At the GGA-PBEsol level, Ta2Nb2WC5 in R-3m (-2% biaxial strain in the (0001) plane) shows a computed energy band gap of 0.00 eV.
According to LAK, ordered MnSe0.5Te0.5 in P-6m2 (-3.6% uniaxial strain along [0001]) has a maximum local spin moment of 4.151 μ_B.
At the r2SCAN+rVV10 level, C2GeIn4 in R3m shows a N(E) within ~0.2 eV of EF of 0.282 states/eV per atom.
According to r2SCAN meta-GGA, a 2D sheet of Br2Fe (+3% biaxial strain in its plane) has a vacuum work function of 5.42 eV.
At the PBE+D3(BJ) level, ordered In0.75Ga0.25P in Pmm2 (-1.5% biaxial strain in the (001) plane) shows a hole conductivity effective mass (directional harmonic mean) of 0.158 m_e.
At the DFT-LDA level, Al2GaP3 in I-4m2 (-1% biaxial strain in the (100) plane) shows a cell volume per atom of 19.8 A^3/atom.
According to r2SCAN meta-GGA, perovskite-type BLaRh3 (+2.25% uniaxial strain along [001]) has a N(E) within ~0.2 eV of EF of 0.715 states/eV per atom, an energy difference ΔE with respect to the unstrained lattice of 5.651 meV per atom and a σ_uniaxial (tensile > 0) of 5.092 GPa.
According to HSE06 hybrid DFT, wurtzite CdTe (started as Cmc21) has a computed energy band gap of 1.40 eV. As measured, CdTe (P63mc) has a band gap of 1.47 eV (film, UV-Vis absorption).